Q: What does r2SCAN meta-GGA give for intermetallic Ni₂Al [P2/m]?
A: The average volume per atom is 11.2 A^3/atom.

Task: estimate the r²SCAN+rVV10 result for Tl2SiF6 [Fm-3m].
Answer: average volume per atom 16.1 A^3/atom

Task: estimate the optB86b-vdW result for calcium silver bromide (CaAgBr₃) [P3̄m1].
Answer: average volume per atom 30.2 A^3/atom

Q: What does r2SCAN meta-GGA give for RbAuS [Cmcm]?
A: The average volume per atom is 30.3 A^3/atom.
In experiments on it, the volume is 29.63 Å³/atom (diffraction).